Crystal	Space group	System	measured	Functional	Remark	Result
C49 titanium disilicide(100)	-	d_slab = 5.3 Å	-	r²SCAN	-	surface energy γ 2.22 J m⁻²
HfTiN(010)	Cmmm	d_slab = 15.0 Å	-	GGA-PBE	-	workfunction 3.54 eV
WCu(110)	P4/mmm	d_slab = 14.9 Å	-	GGA-PBEsol	-	DOS near E_F (about ±0.2 eV) 0.818 states/eV per atom
SnBiSbTe4	-	In_Sn defect in a sheet, substituted fraction x = 1/4	-	GGA-PBE	-	unit-cell parameter a 4.404 Å; thickness between the outermost atoms 11.19 Å; doped-site bond distance d_avg, averaged over the 6 nearest neighbours 3.139 Å; relative change in area per atom 0.182 %
Si6CGe5	P3m1	As_Ge defect (site 1 of 5), substituted fraction x = 1/15	-	LDA	-	DOS near E_F (about ±0.4 eV) 0.112 states/eV per atom
GeSi6C6Sn	Cm	-	-	GFN1-xTB (tight binding)	-	DOS near E_F (about ±0.4 eV) 0.070 states/eV per atom
monteponite (cadmium(II) oxide)	-	(001) surface, d_slab = 7.0 Å	-	LDA	-	workfunction 5.14 eV
PtPdGeSi(010)	P2_1/m	d_slab = 5.4 Å	-	GGA-PBEsol	-	DOS near E_F (about ±0.2 eV) 0.463 states/eV per atom
perovskite potassium nickel trifluoride	-	Au_Ni defect, substituted fraction x = 1/6	-	GGA-PBE	-	total magnetic moment per cell 1 μB; largest on-site spin moment 1.533 μB
InBAlAs3	Imm2	-	-	r²SCAN	-	V/N 21.3 Å³/atom
YAgIn(110)	I4mm	d_slab = 7.4 Å	-	GGA-PBE	-	surface energy γ 0.70 J m⁻²
titania-B	-	-	a = 12.179, b = 3.741, c = 6.525 Å (powder, diffraction, on the paper's own axes), density 3.73 g/cm³ (TiO2(B), monoclinic)	GGA-PBEsol	-	unit-cell parameter a 12.18 Å; unit-cell edge length b 3.734 Å; c-axis lattice parameter 6.537 Å; mass per unit volume 3.732 g/cc; ⟨d_NN⟩ 1.852 Å; interaxial angle β in the conventional cell 107.0 deg
Ru2GaP(100)	P2_1	d_slab = 9.5 Å	-	PET-MAD-S 1.6 (machine-learned potential)	-	surface energy γ 2.22 J m⁻²
PtGe2	Pnnm	(001) surface, 4.4 Å film	-	GGA-PBEsol	-	⟨d_NN⟩ 2.462 Å; slab thickness between the outermost nuclei 2.980 Å; closest atom–atom distance 2.442 Å
wurtzite zinc(II) sulfide(11-20)	-	d_slab = 7.7 Å	bulk ZnS (2H, P63mc): band gap 3.91 eV (2 K, gap at Gamma)	HSE06@PBE	-	calculated bandgap energy 3.87 eV
ordered In0.5Al0.5P(11-20)	R3m	d_slab = 8.0 Å	-	r²SCAN	-	IP 5.73 eV
PtPdSi2	Pmn2_1	-	-	PET-OMAD-S (machine-learned potential)	without LO-TO splitting	maximum zone-center phonon frequency (no LO-TO splitting) 396 cm-1
ordered ZnSe0.2Te0.8(100)	I-4	d_slab = 9.5 Å	-	HSE06@PBE	-	IP 5.75 eV
Ga2AlAs3	Cm	-	-	GGA-PBEsol	-	unit-cell parameter a 6.966 Å; unit-cell edge length b 12.07 Å; c-axis lattice parameter 6.966 Å; mass per unit volume 4.706 g/cc; ⟨d_NN⟩ 2.461 Å; interaxial angle β in the conventional cell 109.5 deg
ScCdInO4(11-20)	R3m	d_slab = 3.4 Å	-	r²SCAN	-	IP 6.23 eV
W2MoSi6(100)	Fmmm	d_slab = 6.8 Å	-	GGA-PBE	-	surface energy γ 2.23 J m⁻²
HfTaNb4N6	Pm	P_N defect (next to 1 Hf, 3 Nb and 2 Ta), substituted fraction x = 1/12	-	r²SCAN	-	unit-cell parameter a 3.039 Å; unit-cell edge length b 5.636 Å; c-axis lattice parameter 8.037 Å; doped-site bond distance d_avg, averaged over the 6 nearest neighbours 2.372 Å; volume change per atom 4.349 %
CdZnSeTe(11-20)	R3m	d_slab = 15.3 Å	-	revPBE+D3	-	EA 3.90 eV
In2GaAl2P5	Cm	(010) surface, 6.0 Å film	-	WC	-	calculated bandgap energy 0.56 eV
PbGeCTe	P3m1	sheet, 3 layers	-	LDA	-	workfunction 3.66 eV
ordered Ga0.5Al0.5(10-10)	R-3m	d_slab = 10.0 Å	-	RPBE	-	calculated bandgap energy 0.00 eV
HfO2	P42/nmc	-	HfO2 (phase not stated): formation enthalpy -1120 kJ/mol (298 K)	GGA-PBE	-	formation energy from the elements -3.43 eV per atom
MgHgZnS3(11-20)	P3m1	d_slab = 6.0 Å	-	RPBE+U	-	calculated bandgap energy 2.14 eV
titanium monosilicide	-	(010) slab, thickness ~8 Å, Hf replacing the outermost Ti atoms	-	GGA-PBEsol	-	workfunction 3.63 eV
Ruddlesden–Popper Ba3Zr2O7	-	As_O defect (site 1 of 3), substituted fraction x = 1/14	-	r²SCAN	doubtful	total magnetic moment per cell 1 μB
ordered GaTe0.5Se0.5	P3m1	two-dimensional (2D) nanosheet, 2L	GaTe0.5Se0.5 (alloy, monoclinic, C2/m): band gap 1.8 eV (nanostructure, photoluminescence)	PBE+D3(BJ)	-	calculated bandgap energy 0.97 eV
Fe8Co4Ni3Pd	Pmm2	-	-	optB88-vdW	-	net spin moment 1.76 Bohr magnetons per atom